DFT results

Task: estimate the r2SCAN result for LiZnN (F-43m).
Answer: mean atomic volume 10 Å^3/atom
Experimentally, it has a volume of 9.67 Å³/atom (diffraction).

Q: What does r2SCAN give for BaSr₂RuO₅ (Immm)?
A: The mean atomic volume is 15 Å^3/atom.

Q: What does r2SCAN+rVV10 give for GeBr2F10 (P21/c)?
A: The mean atomic volume is 14 Å^3/atom.

Task: estimate the r2SCAN result for Sr₂Al₂GeO₇ (P2₁).
Answer: mean atomic volume 14 Å^3/atom

Q: What does r2SCAN give for MoP₂ (Cmc2₁)?
A: The mean atomic volume is 15 Å^3/atom.

Q: What does r2SCAN give for YbNiSi2 (Cmcm)?
A: The mean atomic volume is 16 Å^3/atom.

Q: What does r2SCAN+rVV10 give for TiP₂Se₆ (R3)?
A: The mean atomic volume is 26 Å^3/atom.

Q: What does r2SCAN+U give for Sc₃MoO₇ (C222₁)?
A: The mean atomic volume is 11 Å^3/atom.